Calculated properties

Formula, Symmetry, System, Theory, Volume [Å³/atom], measured
SiC₇, P4̄3m, -, LAK, 6.9, -
Au₂CuSn₃, Cmc2₁, +1% (001) biaxial strain, PET-OMAD-S (machine-learned potential), 21.4, -
Na2O, Fm-3m, -1.2% uniaxial strain along [111], PBE, 14.5, unstrained Na2O (Fm-3m): volume 14.25 Å³/atom (diffraction)
Ga₄NPAs₂, P4̄2m, -, GFN1-xTB (tight binding), 20.5, -
ScAgSn, P-62m, -, PET-OMAD-S (machine-learned potential), 20.6, "volume 20.94 Å³/atom (293 K, diffraction)"
CoCu5Sn6, P-3m1, -1% uniaxial strain along [1-100], PET-OMat-S (machine-learned potential), 18.9, -
Ba₂TiSnO₆, P4/mmm, +0.75% (001) biaxial strain, rigid-ion Morse (force field), 13.5, -
ZrSi₅Ge₆, C2, -, r²SCAN, 22.7, -
Nd₂Co₁₇B₃, R3̄m, -, PBE, 12.2, -
In₃BN₄, Pm, -, GFN1-xTB (tight binding), 14.3, -
Ag₂CeAs₂, P3̄m1, -, PBE, 22.4, -
DyTbMn₈C₂, P6/mmm, -, PBE, 13.0, -
MoN, P63/mmc, -, r²SCAN, 10.0, MoN (P63mc): volume 10.01 Å³/atom (diffraction)
In₂GaAlO₆, Cm, +4.5% (001) biaxial strain, MACE-MPA-0 (machine-learned potential), 12.7, -
kesterite copper magnesium tin sulfide, -, -, WC, 20.6, -
YGa₂AlN₄, I4̄m2, -, PBEsol, 10.7, -